Simulation summary

| crystal | symmetry | system | functional | remark | result | experiment |
|---|---|---|---|---|---|---|
| tetragonal InGaPAs | P-4m2, No. 115 | neutral P-on-As antisite defect (P_As), calculated in a cell of 32 atoms | HSE | - | calculated largest gap near EF 1.204 eV; calculated energy separation between the highest filled and lowest empty states 1.204 eV | - |
| monoclinic Ga2Al2P3As | Pm, No. 6 | neutral Ga-on-Al antisite defect (Ga_Al) (next to 2 As and 2 P), calculated in a cell of 32 atoms | HSE | - | calculated largest gap near EF 2.051 eV; calculated energy separation between the highest filled and lowest empty states 2.051 eV | - |
| MgCd2Se2Te | P3m1 | neutral Se-on-Te antisite, 24-atom cell | r2SCAN+rVV10 | - | calculated largest gap near EF 0.979 eV; calculated energy separation between the highest filled and lowest empty states 0.979 eV | - |
| trigonal In6N2P3As | P3m1, No. 156 | - | HSE | - | calculated largest gap near EF 0.210 eV; calculated energy separation between the highest filled and lowest empty states 0.210 eV | - |
| cubic K4Ta3NbO12 | Im-3m, No. 229 | neutral O monovacancy (V_O) (next to 2 Ta), calculated in a cell of 40 atoms | DFT-LDA | - | calculated largest gap near EF 1.678 eV; calculated energy separation between the highest filled and lowest empty states 0.000 eV | - |
| tetragonal ZrSiO4 | I4_1/amd, No. 141 | - | B1WC | - | calculated largest gap near EF 6.233 eV; calculated energy separation between the highest filled and lowest empty states 6.233 eV | band gap 7.1 eV (estimate from synchrotron-excited luminescence spectra) |
| triclinic InNH5OF4 | P-1, No. 2 | - | PBEsol+SOC | - | calculated largest gap near EF 4.886 eV; calculated energy separation between the highest filled and lowest empty states 4.886 eV | - |
| PtSe2Br2 | - | neutral Se-on-Br antisite defect (Se_Br) in a sheet, calculated in a cell of 20 atoms | HSE | - | calculated largest gap near EF 0.867 eV; calculated energy separation between the highest filled and lowest empty states 0.867 eV; cell spin magnetic moment 1 μB; maximum local spin moment 0.557 μB | - |
| monoclinic K2NaTlI4 | P2/m, No. 10 | substitutional S impurity at the I site (S_I) (next to 3 K, 2 Na and 1 Tl), substitution level 1/16 | PBE0 | - | calculated largest gap near EF 2.653 eV; calculated energy separation between the highest filled and lowest empty states 1.815 eV; cell spin magnetic moment 1 μB; maximum local spin moment 0.372 μB | - |
| tetragonal K2TiWN4 | I-4, No. 82 | neutral N monovacancy (V_N), calculated in a cell of 40 atoms | HSE | - | calculated largest gap near EF 2.072 eV; calculated energy separation between the highest filled and lowest empty states 0.466 eV; cell spin magnetic moment 1 μB; maximum local spin moment 0.196 μB | - |
| monoclinic GaSi3C3N | Pm, No. 6 | neutral Ga monovacancy (V_Ga), calculated in a cell of 32 atoms | optB86b-vdW | doubtful: the moment doesn't fit the electron count, so bands are partly filled on this k-mesh | calculated largest gap near EF 2.002 eV; calculated energy separation between the highest filled and lowest empty states 0.000 eV | - |
| monoclinic MgZn2Te3 | P2_1, No. 4 | substitutional Au impurity at the Zn site (Au_Zn) (site 1 of 2), substitution level 1/8 | HSE | - | calculated largest gap near EF 1.887 eV; calculated energy separation between the highest filled and lowest empty states 0.000 eV | - |
| monoclinic KTaO3 | C2/c, No. 15 | - | AK13 | - | calculated largest gap near EF 3.960 eV; calculated energy separation between the highest filled and lowest empty states 3.960 eV | KTaO3 (perovskite, Pm-3m): band gap 3.6 eV |
| trigonal HgAlSCl | P3m1, No. 156 | - | rVV10 | - | calculated largest gap near EF 1.536 eV; calculated energy separation between the highest filled and lowest empty states 1.536 eV | - |
| orthorhombic BaVO3Cl | Pnma, No. 62 | substitutional I impurity at the Cl site (I_Cl), substitution level 1/8 | HSE | - | calculated largest gap near EF 2.894 eV; calculated energy separation between the highest filled and lowest empty states 2.894 eV | - |
| rhombohedral Al7P6As | R3m, No. 160 | - | HSE | - | calculated largest gap near EF 1.974 eV; calculated energy separation between the highest filled and lowest empty states 1.974 eV | - |
| rhombohedral Ga2Al5Sb7 | R3m, No. 160 | - | BEEF-vdW | - | calculated largest gap near EF 0.642 eV; calculated energy separation between the highest filled and lowest empty states 0.642 eV | - |
| CrI3 | - | nanosheet | HSE | - | calculated largest gap near EF 2.071 eV; calculated energy separation between the highest filled and lowest empty states 2.071 eV; maximum local spin moment 3.298 μB | - |
| monoclinic CsNaCuP | P2_1/m, No. 11 | - | GGA-PBEsol | - | calculated largest gap near EF 0.597 eV; calculated energy separation between the highest filled and lowest empty states 0.597 eV | - |
| monoclinic WCl3Br | C2/m, No. 12 | - | r²SCAN | - | calculated largest gap near EF 0.996 eV; calculated energy separation between the highest filled and lowest empty states 0.372 eV | - |
| orthorhombic Ga3AlNAs3 | Pmm2, No. 25 | - | HISS | - | calculated largest gap near EF 0.959 eV; calculated energy separation between the highest filled and lowest empty states 0.959 eV | - |
| tetragonal Ag6GeSO8 | I4_1/amd, No. 141 | substitutional Te impurity at the Ag site (Te_Ag) (5-fold site), substitution level 1/12 | PBEsol0 | - | calculated largest gap near EF 1.538 eV; calculated energy separation between the highest filled and lowest empty states 1.538 eV; cell spin magnetic moment 1 μB; maximum local spin moment 0.190 μB | - |
| Bi2S2Se | - | substitutional Br impurity at the Se site (Br_Se) in a sheet, substitution level 1/7 | PBEsol+D3(BJ) | - | calculated largest gap near EF 0.939 eV; calculated energy separation between the highest filled and lowest empty states 0.000 eV | - |
| cubic Cs2PbGeBr6 | Fm-3m, No. 225 | - | HSE | - | calculated largest gap near EF 1.737 eV; calculated energy separation between the highest filled and lowest empty states 1.737 eV | - |
| tetragonal HfSe | I4_1md, No. 109 | substitutional Ti impurity at the Hf site (Ti_Hf), substitution level 1/18 | r2SCAN0 | doubtful: the k-points may have missed a band edge, or a crossing of bands | calculated largest gap near EF 0.841 eV; calculated energy separation between the highest filled and lowest empty states 0.841 eV | - |
| rhombohedral Pb7S6Se | R-3, No. 148 | - | r²SCAN | - | calculated largest gap near EF 0.688 eV; calculated energy separation between the highest filled and lowest empty states 0.688 eV | - |
| tetragonal HfGeO4 | P4/nbm, No. 125 | neutral O monovacancy (V_O), calculated in a cell of 48 atoms | SOGGA11 | - | calculated largest gap near EF 3.190 eV; calculated energy separation between the highest filled and lowest empty states 3.190 eV | - |
| tetragonal Ga3Al3P4As2 | P-4m2, No. 115 | substitutional Hg impurity at the Ga site (Hg_Ga) (next to 4 As), substitution level 1/12 | HSE | - | calculated largest gap near EF 1.190 eV; calculated energy separation between the highest filled and lowest empty states 0.000 eV; maximum local spin moment 0.116 μB | - |
| trigonal In3GaAl4N8 | P3m1, No. 156 | substitutional P impurity at the N site (P_N) (site 2 of 8), substitution level 1/32 | HSE | - | calculated largest gap near EF 1.138 eV; calculated energy separation between the highest filled and lowest empty states 1.138 eV | - |
| KB3H8 | Cmcm | Ga substituting for B (4-fold site), 1 in 12 | mBJ | - | calculated largest gap near EF 7.408 eV; calculated energy separation between the highest filled and lowest empty states 7.408 eV | - |
| 3R-MoS2 | R3m | Se substituting for Mo, 1 in 12 | optB88-vdW | - | calculated largest gap near EF 0.406 eV; calculated energy separation between the highest filled and lowest empty states 0.406 eV | - |
| trigonal RaCd2As2 | P-3m1, No. 164 | substitutional Si impurity at the As site (Si_As), Si doping level: 16.7% | sX-LDA | - | calculated largest gap near EF 0.290 eV; calculated energy separation between the highest filled and lowest empty states 0.000 eV | - |